Calculations on a two-dimensional (2D) nanosheet of Nb3WSe8 with rev-vdW-DF2 yield an electronic density of states near the Fermi level (within about 0.4 eV) of 0.550 states/eV per atom. With PBEsol, we obtain for substitutional copper on the palladium site (Cu_Pd) (site 1 of 4) in Pt3Pd7 [P-1, no. 2] (1 in 21) an electronic density of states near the Fermi level (within about 0.4 eV) of 1.559 states/eV per atom. Calculations on a neutral selenium-on-gallium antisite defect (Se_Ga) in gallium sesquiselenide (Ga2Se3) [I41md, no. 109] (40-atom cell) with r2SCAN+rVV10 yield a theoretical gap between the highest occupied and lowest unoccupied levels of 0.740 eV. With PBEsol, we obtain for the (10-10) surface of Y3AuAl3Si2 [P-62m] (12.0 Å film) a workfunction of 2.94 eV. With HSE06, we obtain for the (11-20) surface of Ti2RhN [R-3m] (4.4 Å film) (remark: doubtful: it includes the strain energy of another functional's geometry) a surface formation energy of 2.45 J/m^2. With r2SCAN+rVV10, we obtain for CaY3Ag4 [P4/mmm, no. 123] an electronic density of states near the Fermi level (within about 0.4 eV) of 0.667 states/eV per atom. With MACE-MPA-0 (machine-learned potential), we obtain for substitutional bromine on the chlorine site (Br_Cl) in MgInCl3 [Pm-3m, no. 221] (1 in 24) (remark: doubtful: the cell's symmetry or starting geometry may have kept it from a lower structure) a ΔE_sub of 0.51 eV. Calculations on Ti6Ge2Pt [P-62m, no. 189] with LDA (remark: doubtful: it includes the strain energy of another functional's geometry) yield an E_form of -0.65 eV/atom. With PBEsol, we obtain for a (001)-oriented TaNi6Cu5 surface [P2/m, no. 10] (6.1 Å film) a theoretical E_g of 0.00 eV. Calculations on the (100) surface of K2CdSnS4 [C2] (7.1 Å film) with mBEEF yield a VBM depth below vacuum of 6.00 eV. Calculations on dibarium silicate (Ba2SiO4) [P21/m, no. 11] with r2SCAN yield a volume per atom of 17.8 Å³ per atom. As measured, Ba2SiO4 (Pnma) has a volume of 15.84 Å³/atom (diffraction). With r2SCAN+rVV10, we obtain for substitutional cadmium on the niobium site (Cd_Nb) in wolframite-type scandium orthoniobate (1 in 4) a net spin magnetization integrated over the cell of 3 μ_B and a maximum site-projected spin moment of 0.757 μ_B. Calculations on a neutral aluminum-site vacancy (V_Al) (site 1 of 4) in NbMoAg2Al4 [Pmm2, no. 25] (32-atom cell) with HSE06 yield an electronic density of states near the Fermi level (within about 0.4 eV) of 0.567 states/eV per atom. With TM, we obtain for Ti4AuZn [P4/mmm, no. 123] a theoretical E_g of 0.00 eV. Calculations on substitutional arsenic on the antimony site (As_Sb) in Cs2AuSb [Cmcm, no. 63] (1 in 8) with r2SCAN yield a ΔE_sub of 0.09 eV. Calculations on Ta substituting for Hf (next to 6 C) in HfZrCN [P3m1] (1 in 8) with HSE06 yield a ΔE_sub of 0.14 eV. With HSE12s, we obtain for Co4Ni [Immm, no. 71] (remark: doubtful: the cells may be in different spin or electronic states, so their differences needn't come from the stated change) an electronic density of states near the Fermi level (within about 0.2 eV) of 0.244 states/eV per atom, a spin polarisation of the electronic states near the Fermi level of -25.74 % and a maximum site-projected spin moment of 2.245 μ_B. Calculations on VMnCoPt [P-1] with r2SCAN (remark: doubtful) yield an electronic density of states near the Fermi level (within about 0.4 eV) of 0.611 states/eV per atom, a spin polarisation of the electronic states near the Fermi level of -75.72 %, an isotropic shear modulus μ (Hill approximation) of 94.01 GPa, an aggregate Young's modulus Y (VRH) of 236.4 GPa, a maximum site-projected spin moment of 3.516 μ_B and a Poisson's ratio (Voigt–Reuss–Hill average) of 0.257. With r2SCAN, we obtain for Ti6TaCo5 [Immm, no. 71] (remark: doubtful) an isotropic shear modulus μ (Hill approximation) of 76.28 GPa, an aggregate Young's modulus Y (VRH) of 195.8 GPa, a Poisson's ratio (Voigt–Reuss–Hill average) of 0.283, an isotropic aggregate V_P of 5.774 km s⁻¹, a transverse sound velocity v_t of the polycrystalline aggregate of 3.174 km s⁻¹ and a Debye temperature from elastic wave velocities of 437.6 K. With r2SCAN+SOC, we obtain for a neutral barium-site vacancy (V_Ba) (next to 8 Ba) in Ba5Ca [P4/mmm, no. 123] (24-atom cell, Ca-rich) (remark: doubtful: it includes the strain energy of another functional's geometry) a defect formation energy of 1.23 eV. With HSE06, we obtain for a neutral B vacancy in GaAlBN3 [Cc] (36-atom cell) (remark: doubtful: the cell, or its vacuum, may be too small for this result) an average outward breathing displacement of the defect's nearest neighbours of 0.394 Å and a largest host-atom relaxation distance of 0.781 Å. With HSE06, we obtain for a (0001)-oriented BiAs3 surface [R-3m, no. 166] (3.7 Å film) a theoretical E_g of 1.40 eV. Calculations on Sr substituting for Ca in CaPdO3 [P6322] (1 in 6) with HSE06 yield a theoretical widest DOS gap near the Fermi level E_F of 3.268 eV and a theoretical gap between the highest occupied and lowest unoccupied levels of 3.268 eV. Calculations on substitutional tungsten on the cadmium site (W_Cd) in hexagonal cadmium monosulfide (1 in 18) with optB88-vdW (remark: doubtful: the moment doesn't fit the electron count, so bands are partly filled on this k-mesh) yield a net spin magnetization integrated over the cell of 0.537 μ_B and a maximum site-projected spin moment of 0.340 μ_B.